Simulation summary

Fe₃Ni₈Pt (Pmmm), +3% biaxial strain in (001), no Poisson relaxation
functional: MACE-MPA-0 (machine-learned potential)
strain energy per atom: 27.67 meV atom⁻¹
average in-plane normal stress (+ tensile, − compressive): 11.70 GPa

Pb2SSe (R-3m), +1% biaxial strain in the (0001) plane
functional: PBEsol
remark: without LO-TO splitting
highest phonon wavenumber at q = 0 (without LO–TO splitting): 186 cm-1

TiTaAl4 (Amm2)
functional: revTPSS
calculated energy gap: 0.00 eV

Ba₂O₆SnTi (P4/mmm)
functional: PBEsol
ΔEf: -2.76 eV/atom

LaLi₄N₄Nb (P2/m)
functional: PET-OMat-S (machine-learned potential)
Hill-averaged shear modulus GH: 77.14 GPa
Young's modulus (Voigt–Reuss–Hill average): 182.4 GPa

HfO₄W (Pc), uniaxial strain ε = +2% along [001]
functional: PW91
calculated energy gap: 0.00 eV

SeTe₃W₂ (P-6m2), P3m1-ordered, unlike-pair fraction 15%
functional: r²SCAN+rVV10
ΔEf: -0.19 eV/atom

α-AlCaF₅
functional: PBE0@PBE
calculated smallest direct gap: 10.18 eV

Al₂N₄ScY (P2/m)
functional: LDA
bulk modulus K: 226 GPa

GaSe, two-dimensional structure, uniaxial strain of +0.5% parallel to the shortest primitive vector
functional: r2SCAN
remark: without LO-TO splitting
highest phonon wavenumber at q = 0 (without LO–TO splitting): 307 cm-1

IrRu (P4/mmm), +2.25% shear, axes [001] and [110]
functional: MACE-MPA-0 (machine-learned potential)
strain energy per atom: 6.599 meV atom⁻¹
shearing stress (τ): 6.600 GPa

Al₄GaN₅ (R3m), -0.8% equibiaxial strain in (0001)
functional: PBEsol
out-of-plane strain normal to (0001): 0.312 %

MoN₅W₄ (Cm), at 8 GPa
functional: r2SCAN
calculated energy gap: 0.00 eV

Al₂PbTe₄ (I422)
functional: rev-vdW-DF2
remark: without LO-TO splitting
highest phonon wavenumber at q = 0 (without LO–TO splitting): 338 cm-1

O₂SnZn (P4mm), at 1.5 GPa
functional: HSE06@PBE
calculated smallest direct gap: 2.217 eV

rock-salt LaS (Fm-3m), at 1 GPa
functional: PBE
volume per atom: 25.1 Å³ per atom
measured: LaS (Fm-3m) at ambient pressure: volume 24.24 Å³/atom (diffraction)

NaLiCl2 (P4/mmm)
functional: LDA
remark: without LO-TO splitting
highest phonon wavenumber at q = 0 (without LO–TO splitting): 264 cm-1

Hg₅Se₂Te₃ (C2), +1.5% equibiaxial strain in (001)
functional: Stillinger-Weber (force field)
strain energy per atom: 2.647 meV atom⁻¹
average in-plane normal stress (+ tensile, − compressive): 0.896 GPa

β-Co
functional: PBE
net magnetization: 1.65 μ_B/atom
measured: saturation moment per atom 1.7 μB (fcc, bulk phase value)

C₅GeSi₄ (Cm), uniaxial strain ε = -1.5% along [010]
functional: GFN1-xTB (tight binding)
volume per atom: 11.4 Å³ per atom

HfNbO₄ (Cmmm)
functional: LDA
DOS within ~0.2 eV of EF: 0.503 states/eV per atom

CdO₃Zn₂ (Cm), uniaxial strain ε = -1% along [010]
functional: PBEsol
volume per atom: 13.1 Å³ per atom

S₄SnTi (Pc), -1.2% equibiaxial strain in (001)
functional: PET-OMat-S (machine-learned potential)
remark: doubtful: it relaxed to a cell whose proportions differ from the given one's by over 8%
volume per atom: 21.1 Å³ per atom

AsPdPtSb (P3m1)
functional: PET-OMAD-S (machine-learned potential)
volume per atom: 19.0 Å³ per atom